Computed values

formula & symmetry & system & method & remark & result & measured \\
\hline
Nb$_8$Cu & #139 & - & PBEsol & without LO-TO splitting & top zone-centre optical mode 217 cm⁻¹ & - \\
L12 Pd3Sn & Pm-3m & -1.5% biaxial strain in the (111) plane & LDA & - & atomic volume 15.0 Å³ per atom & unstrained Pd3Sn (Pm-3m): volume 15.61 Å³/atom (diffraction) \\
TiGaB & #187 & - & r2SCAN+D3(BJ) & - & calculated band gap 0.00 eV & - \\
Ta$_2$Nb$_2$GeSi & #99 & - & PBEsol & - & formation energy per atom -0.40 eV/atom & - \\
InAl$_4$PAs$_4$ & #160 & +3% biaxial strain in the (0001) plane & r2SCAN & - & energy relative to the unstrained structure 20.40 meV atom⁻¹; half-trace of the in-plane stress tensor (compression negative) 4.455 GPa & - \\
Ta$_4$AlGe & #97 & - & PET-MAD-S 1.6 (machine-learned potential) & - & bulk modulus B 173 GPa & - \\
InGa2AlAs4 & Pmm2 & +0.8% biaxial strain in the (100) plane & HSE06 & - & atomic volume 24.5 Å³ per atom & - \\
SnSi$_3$ & #31 & on the lattice of GeSi3 & r2SCAN & doubtful: the gap is so narrow that the bands may be crossed or inverted & calculated band gap 0.06 eV & - \\
HfPt2B2 & I4/mmm & - & LDA & - & density of states N(E) averaged over approximately E$_F$ ± 0.2 eV 0.314 states/eV per atom & - \\
TiWRu$_4$Al$_2$ & #123 & - & PBEsol & - & atomic volume 13.8 Å³ per atom & - \\
rock-salt ScN & #225 & +3% uniaxial strain along [111] & PBEsol & - & density of states N(E) averaged over approximately E$_F$ ± 0.2 eV 0.031 states/eV per atom; energy relative to the unstrained structure 12.35 meV atom⁻¹; uniaxial tensile stress (negative in compression) 12.08 GPa & - \\
BaPdH2 & R-3m & - & r2SCAN & - & formation energy per atom -0.56 eV/atom & - \\